First-principles data

| crystal | space group | case | method | remark | result | measured |
|---|---|---|---|---|---|---|
| ordered Cd0.5Zn0.5Se | P3m1 | - | PET-OMat-S (machine-learned potential) | - | shear modulus (Hill average) 19.22 GPa; Young's modulus (Hill average) 50.93 GPa; elastic constant C11 72.71 GPa; elastic constant C12 37.13 GPa; elastic constant C13 31.73 GPa; elastic constant C33 91.26 GPa | - |
| tetragonal PbTiO3 | P4mm | - | MACE-MPA-0 (machine-learned potential) | - | shear modulus (Hill average) 41.50 GPa; Young's modulus (Hill average) 104.8 GPa; elastic constant C11 164.3 GPa; elastic constant C12 81.11 GPa; elastic constant C13 44.07 GPa; elastic constant C33 73.02 GPa | Young's modulus 81 GPa (298 K), C11 235 GPa (perovskite, 300 K, Brillouin scattering), C12 101 GPa (Brillouin scattering), C13 99 GPa (single crystal, Brillouin scattering), C33 70 GPa (single crystal, Brillouin scattering) |
| PbBe3O4 | P-62c | - | MACE-MPA-0 (machine-learned potential) | - | shear modulus (Hill average) 61.86 GPa; Young's modulus (Hill average) 160.2 GPa; elastic constant C11 248.6 GPa; elastic constant C12 114.6 GPa; elastic constant C13 51.40 GPa; elastic constant C33 246.1 GPa | - |
| B4 MgO | - | at the lattice parameters of ZnO | PBE+D3 | - | shear modulus (Hill average) 43.65 GPa; Young's modulus (Hill average) 117.2 GPa; elastic constant C11 189.6 GPa; elastic constant C12 106.2 GPa; elastic constant C13 90.57 GPa | unstrained MgO (cubic, Fm-3m): Young's modulus 320 GPa; unstrained MgO (periclase, Fm-3m): shear modulus 129.4 GPa (298 K, Voigt-Reuss-Hill average) |
| La2CoNiSe6 | R-3 | - | MACE-MPA-0 (machine-learned potential) | - | shear modulus (Hill average) 17.77 GPa; Young's modulus (Hill average) 49.29 GPa; elastic constant C11 108.2 GPa; elastic constant C12 76.08 GPa; elastic constant C13 54.13 GPa; elastic constant C33 84.19 GPa | - |
| rutile HfO2 | P42/mnm | - | LDA | - | shear modulus (Hill average) 109.0 GPa; Young's modulus (Hill average) 284.6 GPa; elastic constant C11 298.0 GPa; elastic constant C12 217.7 GPa; elastic constant C13 168.9 GPa | HfO2 (P21/c): shear modulus 109.2 GPa (powder, sonic resonance at room temperature); HfO2 (monoclinic, P21/c): Young's modulus 240 GPa (298 K) |
| AlB5P6 | Cm | - | PET-OMAD-S (machine-learned potential) | - | shear modulus (Hill average) 102.9 GPa; Young's modulus (Hill average) 248.6 GPa | - |
| HfZrTi2N4 | Cm | - | PET-MAD-S 1.6 (machine-learned potential) | - | shear modulus (Hill average) 140.6 GPa; Young's modulus (Hill average) 349.6 GPa; Poisson's ratio (Hill average) 0.243; longitudinal speed of sound in a polycrystal 7.152 km/s; transverse speed of sound in a polycrystal 4.169 km/s; elastic Debye temperature 622.6 K | - |
| Zr2PtNiGe2 | P-4m2 | - | SevenNet-l3i5+D3(BJ) (machine-learned potential) | - | shear modulus (Hill average) 41.65 GPa; Young's modulus (Hill average) 114.5 GPa; elastic constant C11 203.7 GPa; elastic constant C12 110.2 GPa; elastic constant C13 130.7 GPa; elastic constant C33 215.9 GPa | - |
| Co2Ni2Ag | R-3m | - | EAM (force field) | - | shear modulus (Hill average) 53.65 GPa; Young's modulus (Hill average) 143.2 GPa; elastic constant C11 227.8 GPa; elastic constant C12 105.3 GPa; elastic constant C13 93.42 GPa; elastic constant C33 256.2 GPa | - |
| BiSb3Zr4O14 | R-3m | - | MACE-MPA-0+D3(BJ) (machine-learned potential) | - | shear modulus (Hill average) 72.61 GPa; Young's modulus (Hill average) 190.4 GPa; elastic constant C11 263.1 GPa; elastic constant C12 119.6 GPa; elastic constant C13 121.3 GPa; elastic constant C33 261.5 GPa | - |
| ordered In0.5Ga0.5P | P3m1 | - | PBEsol | - | shear modulus (Hill average) 39.42 GPa; Young's modulus (Hill average) 100.2 GPa; elastic constant C11 127.2 GPa; elastic constant C12 48.62 GPa; elastic constant C13 37.05 GPa | - |
| PbFe2TiO6 | R3 | - | CHGNet 0.3.0 (machine-learned potential) | - | shear modulus (Hill average) 38.29 GPa; Young's modulus (Hill average) 104.9 GPa; elastic constant C11 219.3 GPa; elastic constant C12 130.5 GPa; elastic constant C13 90.31 GPa; elastic constant C33 173.6 GPa | - |
| Au2O3Cl | R-3m | - | SevenNet-0 (machine-learned potential) | - | shear modulus (Hill average) 10.00 GPa; Young's modulus (Hill average) 28.54 GPa; elastic constant C11 75.24 GPa; elastic constant C12 45.96 GPa; elastic constant C13 66.13 GPa; elastic constant C33 125.1 GPa | - |
| cubic BaSnO3 | Pm-3m | - | PBEsol | - | shear modulus (Hill average) 97.42 GPa; Young's modulus (Hill average) 237.7 GPa; elastic constant C11 278.6 GPa; elastic constant C12 73.00 GPa; elastic constant C44 93.99 GPa | shear modulus 99.9 GPa (ceramic, 298 K, 95% dense), Young's modulus 244 GPa (powder, ultrasonic pulse-echo) |
| NaScAl4 | Pm | - | PET-MAD-S 1.6 (machine-learned potential) | - | shear modulus (Hill average) 23.89 GPa; Young's modulus (Hill average) 63.48 GPa | - |
| CsRbPtI6 | F-43m | - | PBE | - | shear modulus (Hill average) 4.52 GPa; Young's modulus (Hill average) 11.56 GPa; elastic constant C11 13.06 GPa; elastic constant C12 6.53 GPa; elastic constant C44 5.62 GPa | - |
| Tl4C3 | R-3m | - | PET-OMat-S (machine-learned potential) | - | shear modulus (Hill average) 28.13 GPa; Young's modulus (Hill average) 73.42 GPa; elastic constant C11 123.5 GPa; elastic constant C12 55.80 GPa; elastic constant C13 32.91 GPa; elastic constant C33 88.93 GPa | - |
| γ-Ge3N4 | - | - | PET-OMat-S (machine-learned potential) | - | shear modulus (Hill average) 159.2 GPa; Young's modulus (Hill average) 381.1 GPa; elastic constant C11 351.1 GPa; elastic constant C12 138.8 GPa; elastic constant C44 208.8 GPa; Poisson's ratio (Hill average) 0.197 | shear modulus 188 GPa (laser ultrasonics) |
| ordered Ge1.5Si1.5N4 | R3 | - | MACE-MPA-0+D3(BJ) (machine-learned potential) | - | shear modulus (Hill average) 119.0 GPa; Young's modulus (Hill average) 303.3 GPa; elastic constant C11 410.1 GPa; elastic constant C12 145.1 GPa; elastic constant C13 116.0 GPa; elastic constant C33 444.2 GPa | - |
| trigonal Mg3Bi2 | - | - | SevenNet-0 (machine-learned potential) | - | shear modulus (Hill average) 9.62 GPa; Young's modulus (Hill average) 25.96 GPa; elastic constant C11 35.79 GPa; elastic constant C12 23.62 GPa; elastic constant C13 22.46 GPa; elastic constant C33 51.33 GPa | shear modulus 13.4 GPa (resonant ultrasound spectroscopy), Young's modulus 36 GPa (by resonant ultrasound spectroscopy) |
| In6AlPAs6 | Cm | - | SevenNet-0+D3(BJ) (machine-learned potential) | - | shear modulus (Hill average) 19.05 GPa; Young's modulus (Hill average) 51.06 GPa; Poisson's ratio (Hill average) 0.340; Vickers hardness (empirical estimate) 2.877 GPa; longitudinal speed of sound in a polycrystal 3.868 km/s; transverse speed of sound in a polycrystal 1.904 km/s | - |
| AlSb | - | - | MACE-MPA-0+D3(BJ) (machine-learned potential) | - | shear modulus (Hill average) 25.43 GPa; Young's modulus (Hill average) 67.09 GPa; elastic constant C11 83.92 GPa; elastic constant C12 50.67 GPa; elastic constant C44 33.82 GPa; Poisson's ratio (Hill average) 0.319 | shear modulus 31.9 GPa, Young's modulus 79.4 GPa (zincblende, isotropic polycrystal average), C11 87.69 GPa (single crystal, 298 K), C12 43.41 GPa (single crystal, 298 K), C44 40.76 GPa, Poisson's ratio 0.268 (isotropic average of measured elastic constants) |
| Al2TeO6 | P42/mnm | - | MACE-MPA-0 (machine-learned potential) | - | shear modulus (Hill average) 116.5 GPa; Young's modulus (Hill average) 293.8 GPa; elastic constant C11 267.3 GPa; elastic constant C12 148.9 GPa; elastic constant C13 147.7 GPa; elastic constant C33 484.2 GPa | - |
| ScGa2Al2N5 | P1 | - | PET-OMat-S+D3(BJ) (machine-learned potential) | - | shear modulus (Hill average) 152.0 GPa; Young's modulus (Hill average) 370.9 GPa; highest zone-centre vibration of the computed cell 742.9 cm⁻¹; energy relative to the C2/m order 9.599 meV/atom; Poisson's ratio (Hill average) 0.220; longitudinal speed of sound in a polycrystal 8.814 km/s | - |
| CsGeI3 | Pm-3m | at the lattice parameters of CsSnI3 | AM05 | - | shear modulus (Hill average) 7.07 GPa; Young's modulus (Hill average) 16.75 GPa; elastic constant C11 20.44 GPa; elastic constant C12 3.08 GPa; elastic constant C44 6.16 GPa | - |
| InGa6YN8 | P-42m | - | PET-MAD-S 1.6 (machine-learned potential) | - | shear modulus (Hill average) 77.63 GPa; Young's modulus (Hill average) 201.7 GPa; elastic constant C11 231.0 GPa; elastic constant C12 135.5 GPa; elastic constant C13 135.0 GPa; elastic constant C33 231.1 GPa | - |
| ZrSi5N8 | I-4 | - | GFN1-xTB (tight binding) | doubtful: the cell is unstable against strain in DFT | shear modulus (Hill average) 59.33 GPa; Young's modulus (Hill average) 161.6 GPa; elastic constant C11 249.5 GPa; elastic constant C12 183.9 GPa; elastic constant C13 160.9 GPa; elastic constant C33 241.9 GPa | - |
| InAl2Sb3 | P3m1 | - | PET-OMAD-S (machine-learned potential) | - | shear modulus (Hill average) 25.14 GPa; Young's modulus (Hill average) 63.88 GPa; elastic constant C11 84.20 GPa; elastic constant C12 27.92 GPa; elastic constant C13 25.20 GPa; elastic constant C33 92.61 GPa | - |
| ordered CuCl0.5I0.5 | Pmc21 | - | GFN1-xTB (tight binding) | - | shear modulus (Hill average) 14.93 GPa; Young's modulus (Hill average) 41.08 GPa | - |
| Si | - | - | LDA | - | shear modulus (Hill average) 65.82 GPa; Young's modulus (Hill average) 160.9 GPa; elastic constant C11 163.9 GPa; elastic constant C12 63.09 GPa; elastic constant C44 78.69 GPa | shear modulus 66.5 GPa, Young's modulus 161 GPa (polycrystal, approximate value), C11 167 GPa, C12 64.4 GPa (single crystal), C44 80 GPa (cubic) |
| Ca2TiNbO6 | P4/mmm | - | SevenNet-0 (machine-learned potential) | - | shear modulus (Hill average) 71.18 GPa; Young's modulus (Hill average) 187.6 GPa; elastic constant C11 262.0 GPa; elastic constant C12 150.5 GPa; elastic constant C13 102.0 GPa; elastic constant C33 313.6 GPa | - |